formula & symmetry & system & theory & remark & result & lab value \\
\hline
Ba$_{2}$HfZrO$_{6}$ & No. 123 & uniaxial [001] strain of +1.5% & DFT-PBE & - & calculated E$_{g}$ 3.37 eV & - \\
Hf8C3N3 & C2/m & +1% biaxial strain in the (001) plane & optB88-vdW & - & density of states N(E) averaged over approximately E$_{F}$ ± 0.4 eV 0.439 states/eV per atom & - \\
Mg$_{4}$CdO$_{5}$ & No. 87 & - & DFT-PBE & - & average electron effective mass 0.29 m0 & - \\
In$_{8}$PAs$_{6}$Sb & No. 25 & - & PET-OMAD-S (machine-learned potential) & - & V/N 28.6 Å^3/atom & - \\
RuNiGa$_{2}$ & No. 123 & under +3% shear between [100] and [001] & DFT-r2SCAN & doubtful: it includes the strain energy of another functional's geometry & strain energy 3.929 meV per atom & - \\
WC-type niobium mononitride & - & ε$_{biax}$ = -3.6% in the (10$\bar{1}$0) plane & DFT-PBE & - & lowest ω$_{opt}$(Γ) (< 0 if imaginary) 552.2 1/cm & - \\
InGaS$_{2}$ & No. 187 & -2.25% strain along [1$\bar{1}$00], no Poisson relaxation & PBE+D3(BJ) & - & harmonic mean of the directional hole effective masses 0.364 m0; strain energy 3.862 meV per atom; uniaxial stress (tension positive) -2.104 GPa & - \\
AuTlCl$_{4}$ & No. 12 & - & rVV10 & doubtful: it includes the strain energy of another functional's geometry & ΔH$_{f}$ -0.54 eV per atom & - \\
SnGe & F-43m & - & PET-MAD-S 1.6 (machine-learned potential) & - & Hill shear modulus 20.51 GPa; aggregate Young's modulus Y (VRH) 54.05 GPa; energy per atom referenced to the P$\bar{3}$m1 structure -110.6 meV per atom; VRH Poisson's ratio 0.318; empirical Vickers hardness estimate 3.097 GPa; polycrystalline P-wave velocity 3.748 km/s & - \\
CsYCdN$_{2}$ & No. 115 & - & PET-MAD-S 1.6 (machine-learned potential) & - & elastic tensor component C$_{44}$ 5.82 GPa; VRH Poisson's ratio 0.292 & - \\
ThAu2 & P6/mmm & - & DFT (LDA) & - & V/N 21.5 Å^3/atom & volume 22.06 Å³/atom (diffraction) \\
ScInN2 & R-3m & +1.6% biaxial strain in the (0001) plane, other dimensions held & DFT-PBEsol & - & strain energy 9.082 meV per atom; average in-plane stress (σ$_{xx}$ + σ$_{yy}$)/2 (tensile > 0) 7.405 GPa & - \\
elemental silicon & - & nanosheet & DFT-PBEsol & - & lowest ω$_{opt}$(Γ) (< 0 if imaginary) -125.8 1/cm & - \\
RuCoPdSi$_{6}$ & No. 156 & - & PET-OMat-S (machine-learned potential) & - & lowest ω$_{opt}$(Γ) (< 0 if imaginary) 70.32 1/cm & - \\
K2MgNiF6 & Fm-3m & at 5 GPa & DFT-PBE & - & calculated E$_{g}$ 1.77 eV & - \\
PtSiCSn & No. 156 & pressure: 9 GPa & DFT-PBE & - & V/N 15.5 Å^3/atom & - \\